Calculated properties

Crystal, Symmetry, System, Method, Remark, Result, measured
LuBiO4, C2/c, -, HSE06, doubtful: the cell may not be fully relaxed, electron effective mass m* 0.32 mₑ, -
indium bromide InBr, Fm-3m, -, AFQMC, -, average volume per atom 36.9 Å3/atom, InBr (Cmcm): volume 32.67 Å³/atom (diffraction)
tantalum molybdenum carbide TaMoC2, P-6m2, 4 + 4 superlattice, PBEsol, -, average volume per atom 10.7 Å3/atom, -
L12 Pt3Sn, Pm-3m, -, r2SCAN, -, average volume per atom 16.4 Å3/atom, volume 16.00 Å³/atom (diffraction)
S4Se3Sn2TeZr2, P3m1, 4 + 4 superlattice, r²SCAN+D3(BJ), -, calculated E_gap 0.00 eV, -
rock-salt TeZn, -, -, PBEsol, -, calculated E_gap 0.00 eV, "TeZn (zincblende, F-43m): band gap 2.28 eV (300 K)"
Ag-Au-In compound Ag2AuIn, P3m1, -, PET-OMAD-S (machine-learned potential), -, ΔE_f 0.01 eV/atom, -
fluorite CaF2, -, -, LDA, -, calculated E_gap 7.43 eV, band gap 12.0 eV (298 K)